DFT results

[DFT-HSE06] Ga2Al2BAs5 in R3m, Sn dopant on an Al site (Sn_Al) (site 2 of 2), 1 of 8 replaced (remark: doubtful: it includes the strain energy of another functional's geometry): substitutional energy = 2.29 eV
[MACE-MPA-0 (machine-learned potential)] tetragonal calcium titanium oxide in I4/mcm: formation enthalpy = -3.28 eV atom⁻¹ [expt.: CaTiO3 (Pnma): formation enthalpy = -1661 kJ/mol (298 K, Kubaschewski's thermochemical tables)]
[DFT-PBEsol] PtNi6Sn in P-6m2: density of electronic states g(E) within roughly 0.4 eV on either side of the Fermi level = 1.446 states/eV per atom, DOS spin polarization near EF = -22.72 %, maximum atom-resolved spin moment = 0.291 μ_B
[MACE-MPA-0 (machine-learned potential)] LaPdAs in P63/mmc, Ge dopant on an As site (Ge_As), 1 of 8 replaced: substitutional energy = 0.93 eV
[DFT (LDA)] RhSeI in P21/m, two-dimensional structure, 2L: calculated minimum vertical band gap = 0.927 eV
[DFT-r2SCAN] La4Ag3Cu in P4/mmm, Zn substituting for Ag (8-fold site), 1 in 12: unit cell dimension a = 3.772 Å, cell length c = 15.06 Å, ⟨dNN⟩ (dopant site, 8-fold coordination) = 3.265 Å, relative variation of the volume per atom = -0.144 %
[rev-vdW-DF2] CoPt4Ni3Si8 in Pm, Au dopant on a Pt site (Au_Pt) (site 1 of 4), 1 of 8 replaced: density of electronic states g(E) within roughly 0.4 eV on either side of the Fermi level = 0.274 states/eV per atom
[HSE12s] GeBi2S2Te2 in R3m, two-dimensional structure, 1L (remark: doubtful): electron affinity = 3.95 eV
[DFT-r2SCAN] cadmium diarsenide in I4122: unit cell dimension a = 8.051 Å, cell length c = 4.708 Å [expt.: a = 7.95, c = 4.67 Å (powder, X-ray diffraction)]
[DFT-HSE06] Zn3Se2Te in I-4m2: calculated minimum vertical band gap = 1.984 eV
[DFT-HSE06] BiIn3S6 in P21/m, (010) surface, 5.8 Å film: calculated band gap Eg = 1.49 eV
[r2SCAN+D3(BJ)] W3MoSe8 in P-6m2, Sb dopant on a Se site (Sb_Se) (site 4 of 4), 1 of 24 replaced: substitutional energy = 2.38 eV
[MEAM (force field)] Mn2FeCo in R3m: elastic stiffness c44 = 39.26 GPa, polycrystalline Poisson's ratio ν (Hill average) = 0.362, vL (polycrystal) = 5.406 km/s, transverse elastic wave velocity in the polycrystal = 2.517 km/s, Debye temperature from elastic constants = 369.8 K
[DFT-PBEsol] Eu2Rh2Al8SiGe3 in I4mm: formation enthalpy = -0.62 eV atom⁻¹
[DFT-r2SCAN] Cu2GaAsSe4 in I-42m, (100) slab, 11.4 Å thick: WF = 5.75 eV
[DFT-r2SCAN] Ti8Al2C3N3 in P3m1, Nb dopant on a Ti site (Nb_Ti) (site 4 of 8), with 12.5% niobium: unit cell dimension a = 3.029 Å, cell length c = 23.66 Å, ⟨dNN⟩ (dopant site, 3-fold coordination) = 2.188 Å, relative variation of the volume per atom = 0.938 %
[HSEsol] Mo6Ni7 in R-3m, (10-11) surface, 12.1 Å film: calculated band gap Eg = 0.00 eV
[DFT-PBEsol] Cd2SnO4 in Pbam, Be substituting for Sn, 1 in 4: net spin magnetic moment per cell = 2 μ_B, maximum atom-resolved spin moment = 0.493 μ_B
[DFT-r2SCAN] VRh2Ga in P4/mmm, (110) slab, 7.9 Å thick: average nearest-neighbor distance ⟨dNN⟩ = 2.532 Å, separation of the film's two opposite outermost atomic planes = 6.483 Å, minimum atomic pair distance r_min = 2.425 Å
[r2SCAN+D3(BJ)] Pt4S2Se3Te3, Bi dopant on a Te site (Bi_Te) (site 1 of 3) in a sheet, 1 of 6 replaced (remark: doubtful): WF = 4.63 eV
[r2SCAN+D3(BJ)] Pt3TeS2Se3 in P3m1, neutral S vacancy (V_S) (site 1 of 2), 36-atom simulation cell: density of electronic states g(E) within roughly 0.4 eV on either side of the Fermi level = 0.273 states/eV per atom
[DFT (LDA)] Ga8TeSe5S2 in P1, neutral Te-on-Ga antisite (site 6 of 8), 32-atom cell (remark: doubtful: the moment doesn't fit the electron count, so bands are partly filled on this k-mesh): calculated widest gap in the density of states around EF = 0.217 eV, calculated energy separation between the highest filled and lowest empty states = 0.000 eV
[TM] Hf2NbMo3 in R-3m, Ta dopant on a Hf site (Ta_Hf), 1 of 8 replaced: density of electronic states g(E) within roughly 0.4 eV on either side of the Fermi level = 0.631 states/eV per atom
[DFT-PBEsol] RuNi in P3m1, (11-20) slab, 5.3 Å thick: density of electronic states g(E) within roughly 0.2 eV on either side of the Fermi level = 1.700 states/eV per atom, DOS spin polarization near EF = -15.25 %, maximum atom-resolved spin moment = 0.620 μ_B
[PET-MAD-S 1.6 (machine-learned potential)] Ag3Sn in P63/mmc: atomic volume = 18.9 Å³/atom [expt.: Ag3Sn (Pmmn): volume = 18.49 Å³/atom (diffraction)]
[vdW-DF-cx] CaMnF5 in C2/c, Zn dopant on a Mn site (Zn_Mn), 1 of 4 replaced (remark: not the ground state): net spin magnetic moment per cell = 11 μ_B, maximum atom-resolved spin moment = 3.281 μ_B
[DFT-PBEsol] Sr2PdZn5 in P21/m, Ga dopant on a Zn site (Ga_Zn) (3-fold site), 1 of 20 replaced: unit cell dimension a = 4.457 Å, lattice parameter b = 9.061 Å, cell length c = 8.430 Å, ⟨dNN⟩ (dopant site, 3-fold coordination) = 2.577 Å, relative variation of the volume per atom = 0.025 %
[rVV10] TiNi2Te3 in P21/m, neutral Ti antisite on the Ni site (Ti_Ni) (8-fold site), 24-atom supercell, elemental reference states: ΔEf = -0.86 eV
[DFT-r2SCAN] Y2Ta2C3 in C2/m: formation enthalpy = -0.67 eV atom⁻¹
[AM05] Ti4BiN2S in P-6m2: density of electronic states g(E) within roughly 0.4 eV on either side of the Fermi level = 0.529 states/eV per atom
[DFT-r2SCAN] Ba2SrMgSi2 in Pmc21: mean bond length at the Mg site for 4-fold coordination = 3.017 Å
[DFT-HSE06] Mg2SeTe in Cm, Sb dopant on a Se site (Sb_Se) (site 2 of 2), 1 of 12 replaced: calculated widest gap in the density of states around EF = 1.448 eV, calculated energy separation between the highest filled and lowest empty states = 1.074 eV, net spin magnetic moment per cell = 1 μ_B, maximum atom-resolved spin moment = 0.368 μ_B